DFT results

* Pd₈Zr [I4/mmm]: EAM (force field) bulk modulus K 152 GPa
* InCsSe₂ [C2/c]: evGW@r2SCAN calculated Eg (direct) 4.009 eV
* Ba₃NF₃ [P2₁/m]: PBEsol+D3 hole effective mass mh* harmonically averaged over directions 2.730 m₀
* GeSi7 [Cm]: GFN1-xTB (tight binding) V/N 22 Å^3/atom
* Al₆As₅Sb [P-4m2]: r2SCAN+D3(BJ)-ATM V/N 24 Å^3/atom
* Ga₂InLuN₄ [I-4]: vdW-DF-cx calculated E_gap 1.4 eV
* Nb₃AsP₂ [P-6m2]: r²SCAN V/N 17 Å^3/atom
* Mn₃Ca₂As₂O₂ [I-4m2]: HISS V/N 17 Å^3/atom
* Sc2Zr2Cu [I4/mmm]: GGA-PBEsol density of states N(E) averaged over approximately EF ± 0.2 eV 1.297 states/eV per atom, GH 36.37 GPa, isotropic Young's modulus in the Voigt–Reuss–Hill (VRH) scheme 95.57 GPa, elastic modulus C11 147.2 GPa, elastic modulus C12 43.34 GPa, elastic modulus C13 69.72 GPa
* VMo3S2Se6 [P3m1]: vdW-DF-cx+SOC density of states N(E) averaged over approximately EF ± 0.4 eV 0.170 states/eV per atom, highest spin moment of any atom 0.828 μ_B, largest absolute orbital contribution to an atom's magnetic moment 0.009 μ_B
* Cd₄CsAs₃ [P4/mmm]: GGA-PBEsol V/N 27 Å^3/atom; vs expt.: volume 27.29 Å³/atom (200 K, diffraction)
* BaCrNiAs2 [I-4m2], +3.6% biaxial strain in the (100) plane: TASK (remark: doubtful) density of states N(E) averaged over approximately EF ± 0.2 eV 0.494 states/eV per atom, spin polarization around the Fermi energy 97.79 %, highest spin moment of any atom 3.462 μ_B
* AgCuSc [I4mm]: rev-vdW-DF2 V/N 17 Å^3/atom
* fluorite-type cobalt disilicide [Fm-3m]: LAK density of states N(E) averaged over approximately EF ± 0.2 eV 0.330 states/eV per atom, mean Fermi velocity ⟨vF⟩ 7.716 10⁵ m/s
* rubidium iodate [Pmn2₁]: GGA-PBEsol refractive index n (λ = 193 nm) 1.835
* SnBaSb₂O₈ [P-3m1]: r2SCAN+D3(BJ)-ATM conduction-band effective mass 0.37 m₀